Simulation summary

LDA on rescaled PBEsol geometries gives the (3 3 -2) surface of WSi2 (C11b structure, unreconstructed, vicinal to (110), third lowest-energy edge termination in PBEsol at midway chemical potentials, whose least coordinated atom is W with 5 neighbours, with 1 fewer Si atom per period than the crystal and its terraces would have) (remark: not checked against measurements) a vacuum work function of 4.31 eV.
r²SCAN+rVV10//rev-vdW-DF2 predicts that hafnium monosilicide(210) surface [Pnma, no. 62] (outer planes as cut: Hf2/Hf2/Si2/Si2 at depths of 0.0/0.5/0.7/2.4 Å, axes: 6.9 × 3.8 × 5.2 Å) (remark: not checked against measurements) has a vacuum work function of 3.52 eV.
r²SCAN+rVV10//rev-vdW-DF2 predicts that Al3Ni2(11-21) surface [P-3m1, no. 164] (outer planes as cut: Al/Ni/Al/Al at depths of 0.0/0.3/0.7/1.2 Å, axes: 4.0 × 4.0 × 4.9 Å) (remark: not checked against measurements) has a vacuum work function of 4.46 eV.
RPBE//rev-vdW-DF2 predicts that copper dialuminide(110) surface [I4/mcm, no. 140] (outer planes as cut: Al2/Al/Cu2/Al at depths of 0.0/1.4/2.1/2.9 Å, axes: 6.0 × 6.0 × 4.9 Å) (remark: not checked against measurements) has a vacuum work function of 4.28 eV.
r²SCAN+rVV10//rev-vdW-DF2 predicts that rhodium monosilicide(102) surface [Pnma, no. 62] (outer planes as cut: Rh/Si/RhSi/Si at depths of 0.0/0.1/0.5/0.8 Å, axes: 5.6 × 3.1 × 6.4 Å) (remark: not checked against measurements) has a vacuum work function of 4.90 eV.
rev-vdW-DF2 predicts that the (201) surface of CoSi [P213] (outer planes as cut: Co/Co/Si/Si at depths of 0.0/0.2/0.3/0.6 Å) (remark: not checked against measurements) has a vacuum work function of 4.63 eV. When CoSi (P213) is measured, the work function is 4.87 eV (polycrystal).
DFT (PBEsol) predicts that Ag-alloyed Ta(110), with a top-layer Ag fraction of 0.25 (remark: the added element's arrangement is assumed) has a vacuum work function of 4.51 eV.
r²SCAN+rVV10//rev-vdW-DF2 predicts that AlPd(201) surface [P213, no. 198] (outer planes as cut: Pd/Pd/Al/Al at depths of 0.0/0.2/0.4/0.7 Å) (remark: not checked against measurements) has a vacuum work function of 4.16 eV.
rev-vdW-DF2 predicts that nickel disilicide(100) surface [Fm-3m, no. 225] (outer planes as cut: Si2/Ni/Si2/Ni at depths of 0.0/1.4/2.7/4.1 Å) (remark: not checked against measurements) has a vacuum work function of 4.94 eV. When NiSi2 (Fm-3m) is measured, the work function is 5.03 eV.
rev-vdW-DF2 predicts that zirconium disilicide(010) surface [Cmcm, no. 63] (outer planes as cut: Si/Si/Zr/Si2 at depths of 0.0/1.6/2.3/4.5 Å, axes: 3.7 × 14.8 × 3.7 Å) (remark: not checked against measurements) has a vacuum work function of 5.27 eV. When ZrSi2 (Cmcm) is measured, the work function is 3.95 eV.
optB88-vdW//rev-vdW-DF2 predicts that pentatitanium trisilicide(10-10) surface [P63/mcm, no. 193] (outer planes as cut: Ti2/Ti2/Si2/Si2 at depths of 0.0/0.5/0.9/2.3 Å) (remark: not checked against measurements) has a vacuum work function of 3.91 eV. In experiments on Ti5Si3 (P63/mcm), the work function is 3.71 eV.
RPBE predicts that Pt(110) surface has a vacuum work function of 5.07 eV.
RPBE//rev-vdW-DF2 predicts that Rh2Si(110) surface [Pnma, no. 62] (outer planes as cut: Rh/Si/Si/Rh at depths of 0.0/0.2/0.4/0.6 Å, axes: 5.5 × 3.9 × 7.4 Å) (remark: not checked against measurements) has a vacuum work function of 4.40 eV.
rev-vdW-DF2 predicts that the (10-13) surface of VSi2 [P6222] (outer planes as cut: Si/V2/Si/Si2 at depths of 0.0/0.3/0.7/1.0 Å) (remark: not checked against measurements) has a vacuum work function of 4.24 eV. Measurements on VSi2 (P6422) find a work function of 4.63 eV (photoemission in ultrahigh vacuum).
DFT (PBEsol) predicts that a pseudomorphic Zn overlayer on Cu(100) at 1 ML coverage (remark: the added element's arrangement is assumed) has a vacuum work function of 4.48 eV.
r²SCAN+rVV10 predicts that Ru(0001), with a full layer of H in fcc hollows has a vacuum work function of 5.08 eV.